Calculations on tetragonal rubidium nickel bromide (Rb2NiBr5) (I4mm) with SevenNet-l3i5 (machine-learned potential) yield a lowest ω_opt(Γ) (< 0 if imaginary) of 31.67 cm^-1.

Calculations on cubic In4As3N (Pm-3m) with HISS yield an average volume per atom of 20.1 Å³ per atom.

Calculations on hexagonal HfCuSn intermetallic (P6_3mc) (+2% uniaxial strain parallel to [1-100]) with r2SCAN yield a lowest ω_opt(Γ) (< 0 if imaginary) of 92.60 cm^-1.

Calculations on D022 VPd3 (I4/mmm) (+1% isotropic strain within the (001) plane) with optB88-vdW yield a magnetization M of 0.16 Bohr magnetons per atom.

With r2SCAN, we obtain for Cr2InB2 (Cmmm) (+4.5% uniaxial strain along [010]) a calculated VBM–CBM gap of 0.00 eV.

Calculations on tetragonal VAu intermetallic (P4/nmm) with rSCAN yield a density of states within about 0.2 eV of the Fermi energy of 0.599 states/eV per atom, a mean carrier speed at the Fermi energy of 3.831 10⁵ m/s, a degree of spin polarisation around E_F of 24.22 % and a maximum site-projected spin moment of 0.894 μB.

With PBEsol, we obtain for rhombohedral GaAl4As3N2 (R3m) an average volume per atom of 17.6 Å³ per atom.

Calculations on InSb (Cmcm) (+3.6% biaxial strain in the (010) plane) with r2SCAN yield a lattice strain perpendicular to the (010) planes of -1.867 %.

With TASK, we obtain for orthorhombic scandium indium aluminum nitride (Sc3InAlN5) (Imm2) a direction-averaged hole mass m_h (harmonic mean) of 0.489 mₑ.

Calculations on trigonal lithium silver aluminum telluride (Li2AgAl3Te6) (P31m) with HSE06 yield a maximum zone-centre vibrational frequency of the computational cell of 344.6 cm^-1 and a formation energy referenced to the P3m1 phases of AgAlTe2 and LiAlTe2 of -1.176 meV/atom.

With PBEsol, we obtain for monoclinic lithium yttrium scandium sulfide (Li2YScS4) (P2/m) a direction-averaged hole mass m_h (harmonic mean) of 0.703 mₑ, a Hill-averaged shear modulus G_H of 35.86 GPa, a modulus of elasticity (Hill average) of 88.54 GPa, a maximum zone-centre vibrational frequency of the computational cell of 337.7 cm^-1, a Poisson's ratio (Voigt–Reuss–Hill average) of 0.234 and a polycrystalline P-wave velocity of 5.773 km/s.

With HSE06, we obtain for Ta3NbMo2 (P4/mmm) an incompressibility of 222 GPa.

Calculations on tetragonal In2AlBSb4 (P-42m) with PBEsol yield an average volume per atom of 28.4 Å³ per atom.

With PET-MAD-S 1.6+D3(BJ) (machine-learned potential), we obtain for cubic BeNbOsGa intermetallic (F-43m) a ΔH_f of -0.13 eV/atom.

With r2SCAN, we obtain for monoclinic yttrium scandium nitride (YScN2) (C2/m) an average volume per atom of 13.1 Å³ per atom.

Calculations on Hf2TiSe6 (P-3m1) with rVV10 yield a Hill-averaged shear modulus G_H of 23.08 GPa, a modulus of elasticity (Hill average) of 57.14 GPa, an elastic tensor component C11 of 109.0 GPa, an elastic tensor component C12 of 24.23 GPa, an elastic tensor component C13 of 12.94 GPa and an elastic tensor component C33 of 43.63 GPa.

Calculations on TiMoNi (Fmmm) with AM05 yield a calculated VBM–CBM gap of 0.00 eV.

Calculations on NaAsTe2 (R3m) with LDA yield a direction-averaged hole mass m_h (harmonic mean) of 0.514 mₑ.

In experiments on unstrained SiP (Cmc21), the band gap is 1.71 eV. Calculations on SiP (P-3m1) (+1% biaxial strain in the (0001) plane, other dimensions held) with r2SCAN50 yield a calculated lowest direct band-gap energy E_dir of 4.822 eV.

With PBEsol, we obtain for cubic Cs2MgGeCl6 (Fm-3m) a direction-averaged hole mass m_h (harmonic mean) of 1.297 mₑ, a Hill-averaged shear modulus G_H of 18.23 GPa, a modulus of elasticity (Hill average) of 46.26 GPa, an elastic tensor component C11 of 64.09 GPa and an elastic tensor component C12 of 17.99 GPa.

Calculations on PbGe2Si2 (R3m) with PBEsol yield an incompressibility of 60 GPa.

With LDA, we obtain for orthorhombic InAlPSb (Pmm2) a calculated lowest direct band-gap energy E_dir of 0.160 eV.

Calculations on orthorhombic gallium aluminum phosphide (GaAl2P3) (C222) with LDA yield a calculated VBM–CBM gap of 1.45 eV.

Calculations on monoclinic CuAgHgSnSe2Te2 (C2) (-0.8% isotropic strain within the (010) plane) with PET-OMat-S (machine-learned potential) yield a lowest ω_opt(Γ) (< 0 if imaginary) of 25.77 cm^-1.